First-principles data

crystal  space group  system  theory  remark  result  experiment
ZrTi₂Ni  Cmcm, orthorhombic  -  r2SCAN  -  cell volume per atom 16.9 A^3/atom  -
Li₃Sc₅S₈  R3̄m, rhombohedral  (011̄2) surface  r2SCAN  -  surface energy σ 0.56 J m-2  -
Mn₂Fe₃Al₄  I4/mmm, tetragonal  (1 0 7) surface  r2SCAN  -  surface energy σ 1.64 J m-2  -
V₃MoO₆  R3, rhombohedral  -  r²SCAN+U+rVV10  -  formation enthalpy -2.37 eV atom⁻¹  -
NaCdSbS₃  C2/c, monoclinic  -  HSE06  -  calculated band gap 2.38 eV  -
MgZrN₂  P3m1, trigonal  temperature: 300  Boltzmann equation in r²SCAN  -  directionally averaged lattice contribution to the thermal conductivity at 300 K (DFT, r2SCAN) 21.68 W m-1 K-1; r2SCAN BTE phonon thermal conductivity κ_ph in the direction of poorest heat conduction at 300 K 17.72 W m-1 K-1; κ_ph anisotropy ratio (max/min, 300 K, r2SCAN-BTE) 1.34; average phonon broadening relative to mode frequency at 300 K from the BTE with the r2SCAN functional 1.40 %; coherence fraction κ_C/(κ_P + κ_C) at 300 K from r2SCAN BTE calculations 0.89 %  -
thorium nitride fluoride  R3̄m, rhombohedral  -  r2SCAN  -  a-axis lattice thermal conductivity at 300 K (r2SCAN, phonon BTE) 10.35 W m-1 K-1; lattice contribution to the thermal conductivity along b at 300 K (Boltzmann transport, r2SCAN meta-GGA) 10.35 W m-1 K-1; lattice thermal conductivity κ_L in the c direction at 300 K from the phonon BTE with the r2SCAN functional 4.70 W m-1 K-1; Λ_50 at 300 K (phonon BTE, r2SCAN) 37.3 nm; directionally averaged lattice thermal conductivity κ_l at 300 K for a monoisotopic composition (Peierls–Boltzmann equation, r2SCAN) 8.47 W m-1 K-1; 4ph scattering rate Γ_4ph normalised by the total rate for heat-carrying modes at 300 K (BTE with r2SCAN force constants) 4.1 %  -
Ba3Lu2O6  I4/mmm  (102) surface  r2SCAN  -  surface energy σ 0.81 J m-2  -
chalcopyrite zinc silicon arsenide  -  -  Boltzmann equation in the hybrid HSE06  -  off-diagonal fraction κ_OD/κ_L at 300 K from phonon Boltzmann transport at the HSE06 level 1.00 %; highest-to-lowest directional ratio of lattice thermal conductivity κ_l at 300 K obtained by solving the BTE with HSE06 1.03; lowest directional lattice thermal conductivity at 300 K from the Boltzmann transport equation with HSE06 20.70 W m-1 K-1; average fractional linewidth Γ/ω at T = 300 K from the HSE06 phonon BTE 0.50 %; orientation-averaged phonon thermal conductivity at 300 K calculated with the HSE06 hybrid functional 21.06 W m-1 K-1  thermal conductivity 14 W/(m K) (300 K)
Cu₂GaAlSe₂S₂  C2, monoclinic  (2 0 1̄) surface  r2SCAN  -  surface energy σ 0.51 J m-2  -
SrAs₂O₆  P3̄1m, trigonal  -  PBEsol  -  bulk modulus K 119 GPa  -
FeSi-type rhenium monosilicide  -  -  r2SCAN  -  cell volume per atom 13.6 A^3/atom  volume 13.61 Å³/atom (diffraction)
monoclinic copper germanium sulfide  Cc, monoclinic  (1 3 1̄) surface  r2SCAN  may be polar  surface energy σ 0.47 J m-2  -
Ge₂AsTe₆  C2/c, monoclinic  (0 0 1) surface  r²SCAN+rVV10  -  surface energy σ 0.32 J m-2  -
barium tetragermanate  P321, trigonal  -  r2SCAN  -  formation enthalpy -2.10 eV atom⁻¹  -
ordered Hg₀.₇₅Zn₀.₂₅S  P4̄3m, cubic  wavelength: 355, thickness: 2000, diameter: 50, bias: 3, gap: HSE06, bands: hse06  a photodiode's simulation (drift-diffusion, with HSE06's gap and carriers and r²SCAN+rVV10's spectrum)  -  bandwidth (BW) as a photodiode 8.27 GHz; QE at 355 nm 100 %; bandwidth-efficiency product 8.27 GHz; saturation photocurrent per unit area 507.2 A/cm²  -
double perovskite tricalcium tungstate  -  -  r²SCANh  -  static ε_r 23.4  static permittivity 15.3 (polycrystal, microwave dielectric measurement)
monoclinic dinitrogen tetroxide  -  -  rev-vdW-DF2  -  formation enthalpy -0.29 eV atom⁻¹  -
Hf2ZrCo9  R-3m  (10-11) surface  r2SCAN  -  surface energy σ 2.46 J m-2  -
Mg3ZnTe4  I-42m  (001) surface  r2SCAN  -  surface energy σ 0.53 J m-2  -
gadolinium disulfide  P2₁/c, monoclinic  -  HSE06 with independent particles, at long wavelengths  -  static birefringence Δn (HSE06, IPA) 0.363; static refractive index (HSE06, independent-particle approximation) 2.78  -
AgTa₃O₈  Ibam, orthorhombic  -  HSE06  -  formation enthalpy -2.58 eV atom⁻¹  -
ScHfSbO₆  P312, trigonal  (0001) surface  r2SCAN  -  E_vac − E_VBM 8.52 eV  -
Na₃HfNbSi₃O₁₂  Cc, monoclinic  -  r²SCAN, static, by perturbation theory  -  maximum static SHG coefficient for parallel polarizations 1.34 pm/V; powder-averaged static SHG coefficient 0.755 pm/V  -
wurtzite CdS  P63mc  (10-10) surface  r²SCAN+rVV10  -  E_vac − E_VBM 6.21 eV  CdS (P63mc): ionisation energy 7.21 eV
HgVO₃  P1̄, triclinic  -  r²SCAN+rVV10  -  a-axis lattice thermal conductivity at 300 K (r2SCAN, phonon BTE) 3.52 W m-1 K-1; lattice contribution to the thermal conductivity along b at 300 K (Boltzmann transport, r2SCAN meta-GGA) 1.36 W m-1 K-1; lattice thermal conductivity κ_L in the c direction at 300 K from the phonon BTE with the r2SCAN functional 1.65 W m-1 K-1; Λ_50 at 300 K (phonon BTE, r2SCAN) 3.7 nm; directionally averaged lattice thermal conductivity κ_l at 300 K for a monoisotopic composition (Peierls–Boltzmann equation, r2SCAN) 2.10 W m-1 K-1; 4ph scattering rate Γ_4ph normalised by the total rate for heat-carrying modes at 300 K (BTE with r2SCAN force constants) 19.1 %  -
Ti₂Ta₃Mo₄  I4/mmm, tetragonal  -  r2SCAN  -  cell volume per atom 16.4 A^3/atom  -
strontium stannate  R3̄, rhombohedral  -  HSE06  -  lattice thermal conductivity (LTC) along the highest-LTC direction, HSE06-BTE, 300 K 8.23 W m-1 K-1  -
LaBN2  P-1  -  HSE06  -  calculated smallest direct band-gap energy E_g,dir 3.41 eV  -
Fe3P  I-4  -  r2SCAN  -  formation enthalpy -0.26 eV atom⁻¹  formation enthalpy -39 kcal/mol (298 K)
Y₆WO₁₂  R3̄, rhombohedral  -  Boltzmann equation in the hybrid HSE06  -  off-diagonal fraction κ_OD/κ_L at 300 K from phonon Boltzmann transport at the HSE06 level 13.54 %; highest-to-lowest directional ratio of lattice thermal conductivity κ_l at 300 K obtained by solving the BTE with HSE06 1.31; lowest directional lattice thermal conductivity at 300 K from the Boltzmann transport equation with HSE06 3.69 W m-1 K-1; HSE06 average phonon linewidth-to-frequency ratio at 300 K 2.6 %; direction-averaged lattice thermal conductivity κ_lat at 300 K from the HSE06 phonon BTE 4.08 W m-1 K-1  -
Hf₂NbGe₂  P4/mbm, tetragonal  -  r²SCAN, for the best-conducting or the mean polarisation  above a zero of ε1 at 0.77 eV that is too damped to count  ħω_p of the lowest plasmon (most conductive polarisation or polarisation average) 18.79 eV  -